First-principles data

We ran DFT-PBEsol on PdO₂ in Pa3̄ and found that its DOS near E_F (about ±0.4 eV) is 0.670 states/eV per atom.

We ran LDA+U on orthorhombic CuGeO₃ in Pmma (-1% uniaxial strain along [010]) (remark: not the ground state) and found that its net magnetization is 0.2 μB per atom.

We ran DFT-HSE06 on CaZn2Ga2N4 in Cm and found that its calculated minimum vertical band gap is 2.176 eV.

When Al₃CuTi₂W₂ in P4mm is calculated with DFT-HSE06, the DOS near E_F (about ±0.2 eV) is 0.573 states/eV per atom.

When TlLiNa₂I₄ in Cmmm is calculated with DFT-r2SCAN, the total (electronic + ionic) dielectric constant is 14.

When CuGeF₆ in P1̄ is calculated with MACE-MPA-0 (machine-learned potential) (remark: without LO-TO splitting), the highest optical phonon frequency at Γ is 565 cm^-1.

We ran DD-RSH-CAM on Al₄CO₄ in Cmc2₁ (-1% uniaxial strain along [010]) and found that its calculated minimum vertical band gap is 6.816 eV.

We ran DFT-PBEsol on Ba₄Si₃GeO₁₂ in P1 and found that its polycrystalline longitudinal sound velocity is 4.574 km/s, its S-wave velocity of the polycrystalline material is 2.497 km/s and its Debye temperature (elastic) is 328.8 K.

We ran LDA+SOC on InAuNi₂ in P4/mmm (remark: doubtful: the average over energy may be far from the value at the Fermi level itself, and can even change the other way) and found that its DOS near E_F (about ±0.2 eV) is 0.325 states/eV per atom.

We ran DFT-PBEsol on GaCe₃N in Pm3̄m and found that its mass density is 7.746 g cm⁻³, its mean NN distance is 2.579 Å, its a-axis lattice constant is 4.763 Å and its average distance from the Ga site to its 12 nearest neighbors is 3.368 Å. As measured, it has a = 4.982 Å (X-ray powder diffraction).

When SrSi2-type BaSi₂ (+2.4% biaxial strain in the (001) plane, other dimensions held) is calculated with DFT-HSE06, the calculated energy band gap is 0.4 eV. Measurements on unstrained BaSi2 (phase not stated) find a band gap of 1.3 eV (indirect, approximate).

When ZnCaBr₂ in R3̄m is calculated with DSH, the calculated energy band gap is 4.0 eV.

When tetragonal CuSrO₂ (+1.5% uniaxial strain along [100]) is calculated with DFT-PBEsol, the volume is 13 Å^3/atom.

When Bi₂Au₂Ba in P2₁/m (on the lattice of BaAu2Sb2) is calculated with DFT-PBEsol, the calculated energy band gap is 0.0 eV.

We ran DFT-r2SCAN on AgBaSi₆ in P4/mmm (remark: doubtful) and found that its DOS near E_F (about ±0.2 eV) is 0.306 states/eV per atom.

When CaSrCs₂As₂ in P4̄m2 is calculated with GW (G₀W₀@r²SCAN), the calculated energy band gap is 2.2 eV.

We ran PET-OMat-S (machine-learned potential) on Cd3Sc3As3SeS2 in Cm and found that its ΔH_f is -0.8 eV/atom.

When NbW2Pd3 in P4/mmm is calculated with DFT-PBEsol, the elastic constant C33 is 397.1 GPa, the elastic constant C44 is 149.6 GPa, the directionally averaged bare plasma frequency is 5.858 eV, the free-carrier plasma energy in the ab plane is 6.096 eV, the direction-averaged ρλ is 9.133 10⁻¹⁶ Ω m² and the ab-plane ρ × λ is 8.451 10⁻¹⁶ Ω m².

We ran DFT-PBEsol on BiYO₂S in P3m1 and found that its CBM effective mass is 0.56 m_e.

We ran mBEEF on rhombohedral FeLaO₃ and found that its net magnetization is 1.0 μB per atom. In experiments on FeLaO3 (orthorhombic perovskite, Pnma), the saturation moment per atom is 0.0088 μB (single crystal, in a saturating field, weak ferromagnetic moment of canted antiferromagnet).

When WTiV₂S₈ in Pmm2 is calculated with rVV10, the DOS near E_F (about ±0.4 eV) is 0.492 states/eV per atom, the near-E_F spin polarization is 18.48 % and the maximum local spin moment is 0.772 μB.

We ran DFT-HSE06 on Zn₃Cd₂S₂Se₃ in Imm2 (-1.5% uniaxial strain along [010]) and found that its calculated energy band gap is 2.0 eV.

When AlAuS₂ in I4̄2d is calculated with DFT-HSE06 (remark: without LO-TO splitting), the highest optical phonon frequency at Γ is 446 cm^-1.

When 2H-WSe₂ (-3% uniaxial strain along [11-20]) is calculated with r²SCAN+D3(BJ), the unit-cell parameter c is 13.14 Å, the mass density is 9.394 g cm⁻³, the mean NN distance is 2.515 Å, the shortest Se nearest-neighbour distance is 2.515 Å, the distance from Se to its farthest first-shell neighbor is 2.538 Å and the average Poisson strain is 0.534 %. In experiments on unstrained WSe2 (P63/mmc), the density is 9.32 g/cm³. In experiments on unstrained WSe2 (hexagonal, P63/mmc), a = 3.29, c = 12.95 Å.